SrEuSi4 (I-4m2) by DFT-PBEsol -> volume 20.8 Å³ per atom
B1 TbTe by DFT-PBEsol -> largest spin moment on one atom 5.501 μB
B1 YSb, neutral Sb monovacancy, 32-atom host supercell, Y-rich regime by PET-MAD-S 1.6 (machine-learned potential) -> formation energy 0.61 eV
Al-Cu compound Al2Cu, (101) film, roughly 8 Å in thickness, outermost Cu sites occupied by Rh by DFT-PBEsol -> mean distance to the nearest neighbour 2.446 Å, height between the outermost atoms 6.373 Å, distance from a replaced site to the nearest atom of the rest of the film 2.436 Å
trigonal indium gallium nitride (InGa3N4) (P3m1) by HSE06@PBE -> theoretical band gap 1.88 eV [experimental value: In0.25Ga0.75N (alloy, wurtzite, P63mc): band gap 2.71 eV (film, spectroscopic ellipsometry)]
Ga3B3As2N4 (Cm) by mBJ -> theoretical band gap 2.29 eV
rock salt NbC, (001) slab, thickness t = 9.0 Å by DFT-r2SCAN -> surface energy 1.52 J/m² [experimental value: NbC (Fm-3m): mean surface energy 2.35 J/m²]
HfGe2 (Cmcm), (001) surface, 3.8 Å film by PET-OMAD-S (machine-learned potential) -> surface energy 1.38 J/m²